Computed values

| formula | symmetry | experiment | functional | theoretical energy band gap [eV] |
|---|---|---|---|---|
| La6Ce3N10 | C2/m | - | PBEsol | 0.60 |
| Li12Mg3Hf2Zr7N18 | C2/m, no. 12 | - | HSE06 | 2.52 |
| Cu2BeGeSe4 | I-42m, no. 121 | - | HSE06 with spin-orbit coupling | 0.65 |
| Ge3B7As3N7 | P-3 | - | HSE06 | 1.17 |
| ordered Cd0.75Zn0.25O | Pmn21, no. 31 | Cd0.75Zn0.25O (alloy, Fm-3m): optical gap = 2.8 eV | HSE06 | 1.30 |
| CoGa2S4 | I-4 | - | HSE06 | 3.10 |
| Rb2TlPt3Ir3B7N7Te12 | P3 | - | r²SCAN+rVV10 | 0.29 |
| Ca8Ge15RuO40 | Pm | - | r²SCANh | 1.75 |
| KCu3S2 | C2/m, no. 12 | band gap = 1.46 eV (powder, UV-vis absorption) | DD-r²SCANH with spin-orbit coupling | 1.69 |
| ordered Hg0.25Zn0.75O | Pmn21, no. 31 | - | HSE06 | 1.23 |
| HgF2 (mercuric fluoride) | P42/mnm, no. 136 | - | HSE06 | 3.37 |
| MgP2H4 | I-42d, no. 122 | - | HSE06 | 4.35 |
| Zn2Ge3As2Te | P-4m2, no. 115 | - | HSE06 | 0.23 |
| InNb2S4 | R-3m, no. 166 | - | r²SCAN+rVV10 | 0.00 |
| ZnInAl4As5Te | Pmn21, no. 31 | - | HSE06 | 1.99 |
| MoGa6Al7Sb6As7N | R3, no. 146 | - | HSE06 | 0.77 |
| Nb5V7O30 | P2, no. 3 | - | HSE06 | 3.07 |
| GeV16S24 | P-1 | - | HSE06 | 0.56 |
| SrY2Se4 | Pnma, no. 62 | - | HSE06 | 2.21 |
| TlAl3V4O16 | R-3, no. 148 | - | HSE06 | 3.67 |
| TlLa6Hf10Se6S20 | C2/m, no. 12 | - | r2SCAN | 0.00 |
| PdSn4Te4 | P-43m, no. 215 | - | HSE06 | 0.00 |
| B3AsP2 | Cmc21, no. 36 | - | HSE06 | 1.78 |
| MgIn2SeS3 | C2/m, no. 12 | - | HSE06 | 1.63 |